Computed values

Within DFT-PBEsol, the Cr-Ru-Fe compound CrRuFe2 (P4/mmm) (uniaxial [110] strain of +0.8%) (remark: doubtful) is found to have an avg. transverse strain ε_T of -0.183 %.
ZrTaSe4 (zirconium tantalum selenide) (P-3m1) was studied in rev-vdW-DF2, where its computed band-gap energy equals 0.00 eV.
Rh4NiPt5 (P3m1) was studied in DFT-r2SCAN, where its density of states N(E) averaged over approximately E_F ± 0.2 eV equals 1.149 states/eV per atom, its spin polarization near the Fermi level equals -13.41 % and its largest local spin magnetic moment μ_spin equals 1.353 μB.
Within DFT-PBEsol, Zr2InGe (zirconium indium germanide) (P4/mmm) (same cell size and shape as Ti2InGe) is found to have a reflectivity at 589 nm of 63.92 %, an optical constant n at 589 nm of 2.692, an absorption index k at 589 nm of 4.027, an optical constant n at 193 nm of 1.608 and an absorption index k at 193 nm of 2.694.
C3H12GaN (R3m) (at 2 GPa) was studied in HSE06+D3 (remark: doubtful), where its m_e* equals 1.91 m_e.
Al3Se2S (P3m1) (at p = 3 GPa) was studied in PET-OMat-S+D3(BJ) (machine-learned potential), where its bulk modulus equals 56 GPa.
Within DFT-PBEsol, KBiSn2O6 (R3) is found to have a V/N of 13.6 Å^3/atom.
ordered Sn0.1Ge0.1Si0.8 (Imm2) was studied in SCAN+rVV10, where its enthalpy of formation equals 0.07 eV/atom.
the Sc-Ni-Zn-Al compound ScNiZnAl (F-43m) was studied in r²SCAN+rVV10, where its density of states N(E) averaged over approximately E_F ± 0.2 eV equals 0.446 states/eV per atom and its average electron speed at the Fermi level equals 4.453 10⁵ m/s.
Within DFT-PBEsol, Ag2FeSnS4 (silver iron tin sulfide) (Fmm2) (+1% equibiaxial strain in (001)) is found to have a V/N of 21.9 Å^3/atom. As measured, unstrained Ag2FeSnS4 (I-42m) has a volume of 22.57 Å³/atom (diffraction).
Within DFT-PBEsol, Mg4As2N (I4/mmm) is found to have a computed band-gap energy of 0.00 eV.
Within rev-vdW-DF2, VTi2Pt2S10 (P-3m1) (on the lattice of VSn2Pt2S10) is found to have a largest local spin magnetic moment μ_spin of 1.198 μB.
Ca2CrO4 (calcium chromium oxide) (I4/mmm) (magnetic moments reversed on every other (001) plane) was studied in DFT-PBEsol, where its V/N equals 11.4 Å^3/atom.
Within PBEsol+D3(BJ), SrMgS2O8 (R-3) is found to have a directional harmonic mean hole mass ⟨1/m_h*⟩⁻¹ of 2.865 m_e.
CaNi2Sb2O4Se2 (I4/mmm) (uniaxial [110] strain of -2.4%) was studied in rev-vdW-DF2, where its density of states N(E) averaged over approximately E_F ± 0.4 eV equals 0.525 states/eV per atom, its E(ε) − E(0) equals 5.004 meV/atom and its tension-positive uniaxial stress equals -3.833 GPa.
the Fe-Co-Pt-Ni compound Fe5Co2Pt2Ni (P4mm) (-1.2% equibiaxial strain in (100)) was studied in DFT-PBEsol, where its V/N equals 11.8 Å^3/atom.
Na2MoF6 (P-31m) was studied in PET-OMat-S (machine-learned potential), where its bulk modulus equals 43 GPa.
Within DFT-PBEsol, the Mn-Co compound Mn13Co2 (C2/m) (at p = 2.5 GPa) (remark: doubtful) is found to have a V/N of 10.3 Å^3/atom.
Within TASK, Cs2Rb2AgAuP2 (C2) (sheared by +3.6% between the [010] and [100] axes) is found to have a directional harmonic mean hole mass ⟨1/m_h*⟩⁻¹ of 1.820 m_e.
Within SCAN+rVV10, InSH (Pm) (+2% uniaxial deformation along [001], cell otherwise fixed) is found to have a computed band-gap energy of 1.83 eV.
C9H6FNO3Se (P-1) was studied in r²SCAN+D3(BJ), where its enthalpy of formation equals -0.14 eV/atom.
Within HSE03, ordered In0.5Al0.5P0.25As0.75 (Cmm2) (-1.5% equibiaxial strain in (001)) is found to have a computed minimum direct band gap of 1.569 eV.
In2SnGeGa2Se6 (Amm2) was studied in HSE12s, where its computed band-gap energy equals 0.00 eV.
ordered W0.25Mo0.75Se0.75Te1.25 (P3m1) was studied in HSE03, where its computed band-gap energy equals 0.42 eV.